Computed values

InS2Sc in R-3m
functional: HSE06
theoretical minimum direct band gap: 2.12 eV

Bi2O7Si2 in P2_1/c
functional: HSE06
theoretical minimum direct band gap: 5.07 eV

BaBi2O6 in P-31m
functional: r2SCAN+rVV10
V/N: 17.3 A^3/atom

As4CdHg in C222_1
functional: HSE06
theoretical E_gap: 0.59 eV

CaSi4Y in I-4m2
functional: r²SCAN
density: 3.34 g/cm3
E_compound − E_competing phases: 43 meV per atom
cohesive energy Ec: 4.64 eV per atom
N(EF): 0.32 per eV per atom

Ru2TiGe in Fm-3m, temperature: 300, mass of: Ti, mass: 91.2
functional: Boltzmann equation in PET-MAD, on a structure that the potential relaxed and DFT didn't, with Ti's mass set to 91.2
average lattice thermal conductivity at room temperature from the Boltzmann transport equation (machine-learned potential, mass of one element changed): 33.67 W/m-K
κL along the highest-κL direction with one element's mass modified (BTE, MLIP, 300 K): 33.67 W/m-K
lattice thermal conductivity along the least conductive direction at room temperature (BTE, machine-learned potential, atomic mass of one element changed): 33.67 W/m-K
κL,max/κL,min at room temperature with the mass of one element altered (MLIP, BTE): 1.00
mean lattice thermal conductivity κl at room temperature from Boltzmann transport using an ML potential, with all elements monoisotopic and one assigned a different mass: 43.95 W/m-K
mean relative phonon linewidth at room temperature (BTE, machine-learning potential, one element's mass changed): 0.26 %

GeS4Tl2 in P2_1/c
functional: r2SCAN+rVV10
V/N: 26.7 A^3/atom

C5Ti2V3 in R-3m, spin-orbit: if heavy
functional: anisotropic Eliashberg theory in r2SCAN
superconducting transition temperature from anisotropic Eliashberg theory in r2SCAN, including any correction for spin-orbit coupling: 8.5 K

AuO4PdZn2 in P2/m
functional: HSE06
formation energy: -0.82 eV per atom

CaFeN in P4/mmm, temperature: 300
functional: Boltzmann equation in the hybrid HSE06
remark: without scattering by electrons or spins, k-mesh untested; metallic, and in good metals electrons carry most of the heat; the lattice part leaves out scattering by electrons, so may be too high
direction-averaged lattice thermal conductivity κ_lat at room temperature from the HSE06 phonon BTE: 32.74 W/m-K
HSE06-BTE phonon thermal conductivity at room temperature, minimised over all directions: 16.22 W/m-K
lattice thermal conductivity anisotropy ratio κ_max/κ_min at room temperature (BTE, HSE06): 4.06

ClCs4I in R-3m
functional: vdW-DF3-opt2
V/N: 66.5 A^3/atom

Zn3BeSi2O8 in R3, (21-31) surface
functional: r²SCAN
surface energy: 1.17 J/m2

α-F4PbSn
functional: r2SCAN+rVV10
V/N: 15.6 A^3/atom

GdNdO3 in Pna2_1
functional: r2SCAN, with HSE06's ε∞
maximum phonon frequency ω_max at Γ (with NAC): 593 cm^-1

Li3Y2AlN4 in P-3m1
functional: HSE06
theoretical E_gap: 2.56 eV

Ca2O8Sb2Zn in C2/m
functional: r2SCAN+rVV10
formation energy: -2.24 eV per atom

LiN12Sn5VZn5 in Pc, (010)-oriented surface
functional: r²SCAN
surface energy: 1.69 J/m2

AlCd3CuTe5 in P1
functional: r2SCAN+rVV10
compression modulus: 48 GPa

O13P4STi2 in P1
functional: r2SCAN+rVV10
elastic shear modulus: 49 GPa
E-modulus: 118 GPa

MgO4W in P-1
functional: r2SCAN+U, of the electrons alone, at long wavelengths
optical anisotropy Δn: 0.242
index of refraction (n): 1.927
measured: MgO4W (P2/c): refractive index 2.167 (at 1064 nm, greatest principal value, prisms)

CdZnTeS in P3m1, pair: Cd Zn
functional: a learned potential, in random cells that it relaxed and DFT didn't
MLIP ordering energy (MLIP-relaxed cells, no DFT relaxation): 38 meV per atom

AsGaSZn in R3m
functional: r²SCAN
electronic dielectric permittivity εel (r2SCAN meta-GGA): 8.03

AlInO4Zn in Cmcm
functional: r²SCAN
density: 5.59 g/cm3
E_compound − E_competing phases: 92 meV per atom
cohesive energy Ec: 4.94 eV per atom

B2CS in I-42d
functional: strained cells' levels (r2SCAN, without spin-orbit coupling)
valence-band deformation potential: 3.6 eV